Computed values

Q: What does r²SCAN+U give for Fe$_2$O$_3$ (iron oxide) in C2, monoclinic?
A: The cell volume per atom is 10.4 A^3/atom.
Experiment gives Fe2O3 (R-3c) a volume of 10.06 Å³/atom (diffraction).

Q: What does r²SCAN+U give for NiInF$_6$ (nickel indium fluoride) in P$\bar{1}$, triclinic?
A: The volumetric mass density is 4.83 g/cc and the energy above the lowest-energy combination of other phases is 23 meV atom⁻¹.

Task: estimate the r²SCAN+rVV10 result for TlCu$_2$VS$_4$ (thallium copper vanadium sulfide) in Ama2, orthorhombic.
Answer: formation enthalpy -0.71 eV atom⁻¹

Q: What does DFT (r2SCAN) give for Heusler Ni$_2$TiGa in Fm$\bar{3}$m, cubic?
A: The rigidity modulus is 56.2 GPa and the tensile modulus is 153 GPa.

Q: What does the learned potential PET-MAD, at its own relaxed structure and not DFT's give for CsCu$_4$Se$_4$ (cesium copper selenide) in Pm, monoclinic?
A: The equilibrium volume predicted by a machine-learned interatomic potential is 25.73 A^3/atom, the MLIP formation energy of the MLIP-relaxed structure is -0.435 eV atom⁻¹ and the energy above the hull after geometry optimization with a machine-learning force field alone is 34 meV atom⁻¹.

Task: estimate the DFT (r2SCAN) result for BaPdSn$_3$ intermetallic in I4mm, tetragonal.
Answer: formation enthalpy -0.67 eV atom⁻¹

Task: estimate the DFT (r2SCAN) result for AlPO4 in C2.
Answer: volumetric mass density 1.95 g/cc and cohesive energy 5.90 eV atom⁻¹
In experiments on AlPO4 (trigonal, P3121), the density is 2.56 g/cm³ (single crystal, 298 K).

Q: What does r²SCAN+rVV10 give for SnIr$_2$Se$_5$ (tin iridium selenide) in P2/m, monoclinic?
A: The cell volume per atom is 22.3 A^3/atom.